Simulation summary

NiBe₂Al₄ in Cmcm by r2SCAN -> theoretical density 3.40 g/cm3, energy above the convex hull of competing phases 113 meV atom⁻¹, cohesive energy Ec 3.94 eV per atom, density of states at the Fermi level 0.26 per eV per atom
Sc₆RhN₄ in I4/mmm by r2SCAN -> bulk resistivity at room temperature 15.6 μΩ·cm
Cs₄Ba₃Bi(CO₃)₄SeF₃ in P6̄m2 by rev-vdW-DF2 -> mean atomic volume 20.0 Å3/atom
NiGa₂O₄ (nickel gallate) in Imma by Boltzmann equation in r2SCAN+U (remark: without scattering by spins) -> κL,max/κL,min (r2SCAN+U, 300 K) 1, lattice thermal conductivity along the least conductive direction at 300 K (r2SCAN+U) 35.39 W/m-K, Tr(κph)/3 at 300 K from the phonon Boltzmann equation at the r2SCAN+U level 35.99 W/m-K [measured: NiGa2O4 (alloy, Fd-3m): thermal conductivity 9 W/(m K) (film, 50 nm, 295 K, time-domain thermoreflectance)]
K₂NaTeSe₂Cl(111) surface in Amm2 by r2SCAN+rVV10 -> E_surf 0.32 J m-2
CaV2O6 in C2/m by DD-r2SCANH -> calculated bandgap 5.70 eV
Dy₂PCl₂ in P3̄m1 by r2SCAN -> difference in reflectivity between polarization directions at a wavelength of 633 nm 26 points, mean interband contribution to Im ε between 800 and 2500 nm 0.0, ⟨σ_abs⟩/V over the 700–1350 nm band for a small sphere in H₂O 27.0 μm² per μm³, ⟨σ_abs⟩/V over the 400–700 nm band for a small sphere in H₂O 10.6 μm² per μm³
Cs₄Te₃SeS₂(011) surface in P1 by r2SCAN+rVV10 -> E_surf 0.28 J m-2
HgAs₂O₆ in P3̄1m, temperature: 300, grain: 50, mass of: Hg, mass: 24.0 by Boltzmann equation in PET-MAD, on a structure that the potential relaxed and DFT didn't, with Hg's mass set to 24 -> off-diagonal share of the phonon thermal conductivity at 300 K (BTE, machine-learned force field, mass of one atomic species changed) 2.72 %, four-phonon scattering fraction for heat-carrying phonons at 300 K (BTE, MLIP, one element's mass changed) 4.2 %, phonon mean free path at 50% cumulative lattice thermal conductivity at 300 K (BTE, machine-learning potential, one element's mass changed) 26.6 nm, lattice thermal conductivity along the a axis at 300 K from the Boltzmann transport equation using a machine learning interatomic potential, with the mass of one element altered 17.95 W/m-K, lattice thermal conductivity along the b axis at 300 K from the Boltzmann transport equation using a machine-learning potential with the atomic mass of one element changed 17.95 W/m-K, κ_lat,c (300 K, BTE, ML potential, mass substitution on one element) 5.50 W/m-K
Ni(BrO₃)₂ (nickel bromate) in P2₁ by r2SCAN+U -> mean atomic volume 14.1 Å3/atom
HfTa10Nb3C7 in P3 by r2SCAN -> modulus of rigidity (G) 145 GPa, Young's modulus of elasticity 365 GPa
Cs₂MgGeTe₄ in C2/c, temperature: 300 by Boltzmann equation in r2SCAN+rVV10 -> average phonon linewidth-to-frequency ratio at 300 K from the Boltzmann transport equation with r2SCAN 5.58 %, off-diagonal share of the lattice thermal conductivity at 300 K from r2SCAN Boltzmann transport 51.95 %
LiDy₂NbO₆ in R3 by HSEsol -> theoretical density 6.96 g/cm3, energy above the convex hull of competing phases 73 meV atom⁻¹
LaBiHf₂O₇ in P3₁21, temperature: 300 by Boltzmann equation in r2SCAN -> r2SCAN average phonon linewidth-to-frequency ratio at 300 K 6.2 %, relative coherence contribution to the lattice thermal conductivity at 300 K (r2SCAN) 61 %
HfPo₂Te₃ in Cmcm by vdW-DF3-opt2 -> theoretical density 7.83 g/cm3, density of states at the Fermi level 0.12 per eV per atom
LuPO₄ (lutetium phosphate) in Cmcm by G₀W₀@r2SCAN (with r2SCAN's spin-orbit coupling added) -> calculated lowest direct energy gap at the G0W0 level including spin–orbit interaction 9.43 eV, calculated G₀W₀+SOC gap difference Eg(direct) − Eg(fundamental) 0.64 eV
AgP₂ (silver diphosphide) in P2₁/c, temperature: 600, bands: hse06, carriers: holes, doping: 19 by AMSET without the carriers' screening of phonons (r2SCAN's bands fitted to HSE06's, with spin-orbit coupling) -> μp at 600 K from AMSET 197 cm² V⁻¹ s⁻¹, AMSET-calculated p-type mobility at 600 K along the axis with the second-highest mobility 240 cm² V⁻¹ s⁻¹, fraction of hole scattering due to polar phonons in the pure crystal at 600 K 85 %, polar optical phonon scattering rate of holes in the pure crystal at 600 K 18.1 per ps, hole mobility at p = 10¹⁹ cm⁻³ and 600 K (AMSET) 124 cm² V⁻¹ s⁻¹, AMSET-predicted p-type electrical conductivity at a carrier density of 10¹⁹ cm⁻³ and T = 600 K 199 S/cm
Cs₅SnP₃ in P2₁/c by r2SCAN+rVV10 -> modulus of rigidity (G) 8 GPa, Young's modulus of elasticity 22 GPa
Fe5CoB2 in Pmn21, start: PBEsol by G₀W₀@PBEsol -> G0W0/PBEsol hot-electron lifetime at 2 eV 2.9 fs, electron IMFP at 2 eV from PBEsol-based G0W0 0.6 nm, inelastic lifetime τ of 2 eV holes from PBEsol-based G0W0 2.7 fs, hole λ_inel (2 eV, G₀W₀ on PBEsol) 0.2 nm, electron IMFP at 5 eV from PBEsol-based G0W0 0.4 nm, λ_maj/λ_min for 2 eV electrons (G0W0/PBEsol) 11.5
SrCaSn₂O₆ in Pmc2₁ by HSE06 -> calculated direct band gap 3.97 eV, theoretical density 5.99 g/cm3, energy above the convex hull of competing phases 11 meV atom⁻¹
Sc₂NS in Fd3̄m by r2SCAN -> mean atomic volume 14.3 Å3/atom
CuPtO₃ in C2/m by r2SCAN+U -> mean atomic volume 10.8 Å3/atom
Cu₂SiTe₃ in Pnnm by HSE06 -> mean atomic volume 27.5 Å3/atom
HgBe₄TeSe₃ in R3m by HSE06 -> calculated direct band gap 2.08 eV